Task: estimate the LDA result for ordered In0.5Al0.5N (P3m1, #156).
Answer: cell volume per atom 13 Å3/atom

Q: What does GGA-PBEsol give for CsKH6GeO6 (R3, #146)?
A: The cell volume per atom is 11 Å3/atom.

Task: estimate the r²SCAN result for LaNi2Si2 (I4/mmm).
Answer: cell volume per atom 16 Å3/atom

Task: estimate the GGA-PBE result for Pd6GeSi2 (P-6, #174).
Answer: cell volume per atom 15 Å3/atom

Task: estimate the PBE+D3(BJ) result for niobium tin sulfide (NbSnS4) (P3m1, #156).
Answer: cell volume per atom 21 Å3/atom

Task: estimate the LDA result for L12 scandium trialuminide.
Answer: cell volume per atom 16 Å3/atom

Q: What does MACE-MPA-0 (machine-learned potential) give for corundum V2O3 (R-3c) (at 2 GPa) (remark: doubtful: it relaxed to a cell whose proportions differ from the given one's by over 8%)?
A: The cell volume per atom is 11 Å3/atom.
Experiment gives V2O3 (R-3c) at ambient pressure a volume of 9.91 Å³/atom (diffraction).

Task: estimate the GFN1-xTB (tight binding) result for ordered Si0.5Ge0.25Sn0.25 (Pmm2, #25) (-0.8% biaxial strain parallel to (001)).
Answer: cell volume per atom 25 Å3/atom

Task: estimate the GGA-PBE result for cubic elpasolite Rb2KVF6 (-2.4% uniaxial strain parallel to [111]).
Answer: cell volume per atom 18 Å3/atom
Measurements on unstrained Rb2KVF6 (Fm-3m) find a volume of 17.36 Å³/atom (diffraction).

Q: What does r²SCAN give for Ti6BSi2 (P-62m, #189) (+0.8% biaxial strain parallel to (0001))?
A: The cell volume per atom is 15 Å3/atom.
In experiments on unstrained Ti6BSi2 (P-62m), the volume is 14.86 Å³/atom (diffraction).

Task: estimate the PW91 result for NiSi (Pmmn) (+3.6% biaxial strain in the (001) plane).
Answer: cell volume per atom 12 Å3/atom
Experimentally, unstrained NiSi (Pnma) has a volume of 12.15 Å³/atom (diffraction).

Task: estimate the PET-OMat-S (machine-learned potential) result for TaWNb intermetallic (P3m1, #156).
Answer: cell volume per atom 18 Å3/atom

Q: What does MACE-MPA-0 (machine-learned potential) give for Sb2WO6 (Aea2, #41) (+1.5% biaxial strain parallel to (010)) (remark: doubtful: it relaxed to a cell whose proportions differ from the given one's by over 8%)?
A: The cell volume per atom is 15 Å3/atom.
In the lab, unstrained Sb2WO6 (P-1) shows a volume of 14.04 Å³/atom (295 K, diffraction).

Q: What does GGA-PBE give for cobalt palladium silicide (CoPdSi2) (P21, #4)?
A: The cell volume per atom is 13 Å3/atom.

Q: What does GGA-PBEsol give for titanium aluminide (P-6m2, #187) (+1% biaxial strain parallel to (0001))?
A: The cell volume per atom is 17 Å3/atom.

Q: What does GGA-PBE give for silver copper manganese arsenide (AgCuMn2As2) (Pm, #6)?
A: The cell volume per atom is 16 Å3/atom.

Task: estimate the vdW-DF-cx result for RuMnCoSi (F-43m).
Answer: cell volume per atom 12 Å3/atom

Task: estimate the GGA-PBE result for NbTiSiGe (Pmmm, #47).
Answer: cell volume per atom 16 Å3/atom

Task: estimate the LDA result for titanium molybdenum sulfide (TiMoS4) (P-6m2, #187) (at 4 gigapascals).
Answer: cell volume per atom 16 Å3/atom

Q: What does r²SCAN give for WCo2 intermetallic (Fd-3m, #227) (remark: doubtful)?
A: The cell volume per atom is 12 Å3/atom.

Task: estimate the GGA-PBEsol result for AgCuAl2 intermetallic (P-3m1, #164).
Answer: cell volume per atom 17 Å3/atom

Task: estimate the GGA-PBEsol result for ZrCo6Ge3Si3 (P-6m2) (-0.8% uniaxial strain along [1-100]).
Answer: cell volume per atom 12 Å3/atom

Task: estimate the MACE-MPA-0 (machine-learned potential) result for lanthanum yttrium ruthenium antimonide (LaYRu4Sb4) (C2/m, #12) (+0.75% uniaxial strain parallel to [001]).
Answer: cell volume per atom 21 Å3/atom

Task: estimate the rSCAN result for indium phosphide (+2.4% uniaxial strain parallel to [001]).
Answer: cell volume per atom 26 Å3/atom
In the lab, unstrained InP (F-43m) shows a volume of 25.27 Å³/atom (diffraction).